{"formula": "wolframite-type NiMoO4", "case": "(001) surface plane, 9.7 Å film", "xc": "LDA", "remark": "not the ground state", "IP [eV]": 6.7}
{"formula": "plutonium antimonide PuSb", "sg": "Fm-3m", "case": "(001) surface plane, 12.3 Å film", "xc": "optB86b-vdW", "magnetic moment per atom [μ_B/atom]": 2.5}
{"formula": "lanthanum silver tin germanide La3Ag4Sn2Ge2", "sg": "C2/m", "case": "Al_Sn, 1 in 6", "xc": "PBEsol", "a-axis length [Å]": 8.477, "b-axis length [Å]": 15.21, "cell parameter along the c axis [Å]": 4.592, "⟨d⟩ from the doped site to its 6 NNs [Å]": 2.700, "volume change per atom [%]": -0.868}
{"formula": "hafnium palladium hydride Hf2PdH2", "sg": "I4/mmm", "case": "(101) surface plane, 9.2 Å film", "xc": "HSE06", "workfunction [eV]": 3.6}
{"formula": "Ag-Ga-Al compound Ag2GaAl6", "sg": "C2/m", "case": "(100) surface plane, 8.5 Å film", "xc": "PBEsol", "calculated E_gap [eV]": 0.0}
{"formula": "calcium magnesium sulfide CaMg2S3", "sg": "Immm", "case": "(010) surface plane, 8.1 Å film", "xc": "r2SCAN", "IP [eV]": 5.5}
{"formula": "Sr-Cu compound Sr5Cu3", "sg": "Fmmm", "case": "Zn_Cu (8-fold site), 1 in 12", "xc": "r2SCAN", "a-axis length [Å]": 11.57, "b-axis length [Å]": 11.58, "cell parameter along the c axis [Å]": 15.90, "⟨d⟩ from the doped site to its 8 NNs [Å]": 3.530, "volume change per atom [%]": 0.805}
{"formula": "titanium niobium aluminum carbide Ti5NbAl2C4", "sg": "P3m1", "case": "neutral V_Nb, 48-atom cell, from the pure elements", "xc": "r²SCAN+SOC", "remark": "doubtful: it includes the strain energy of another functional's geometry", "ΔE_f [eV]": 4.9}
{"formula": "RbScO2", "sg": "I-42d", "case": "(110) surface, 6.3 Å film", "xc": "r2SCAN", "γ_surf [J m⁻²]": 1.1}
{"formula": "Pt-Pd-Bi compound PtPd3Bi8", "sg": "R-3", "case": "Ag_Bi (next to 1 Bi and 3 Pd), 1 in 16", "xc": "r²SCAN+SOC", "remark": "doubtful: it includes the strain energy of another functional's geometry", "ΔE_sub [eV]": 1.0}
{"formula": "Pt-Ag compound PtAg3", "sg": "R-3m", "case": "(11-20) surface plane, 5.6 Å film", "xc": "WC", "remark": "doubtful: it includes the strain energy of another functional's geometry", "γ_surf [J m⁻²]": 1.7}
{"formula": "Au-Cu-Bi compound Au5CuBi", "sg": "P4/mmm", "case": "Zn_Cu, 1 in 4", "xc": "r²SCAN+rVV10", "density of states within about 0.4 eV of the Fermi energy [states/eV per atom]": 0.341}
{"formula": "Y7Rh3", "sg": "P63mc", "xc": "r2SCAN", "a-axis length [Å]": 9.814, "cell parameter along the c axis [Å]": 6.234, "measured": "a = 9.793, c = 6.196 Å (D10/2 (Th7Fe3 type))"}
{"formula": "Au-Ga-Sn compound Au2GaSn2", "sg": "Cmc2_1", "xc": "PBEsol", "atomic volume [Å³ per atom]": 24}
{"formula": "hafnium zirconium titanium selenide Hf2ZrTiSe8", "sg": "C2/m", "case": "free-standing 2D crystal, 1 layer", "xc": "HSE06+D3", "conduction band minimum below the vacuum level [eV]": 5.1}
{"formula": "hcp Co", "sg": "P63/mmc", "case": "(0001) surface, 17.9 Å film", "xc": "HSE06", "calculated E_gap [eV]": 0.0, "measured": "bulk Co (P63/mmc): band gap = 0 eV (a metal, no gap)"}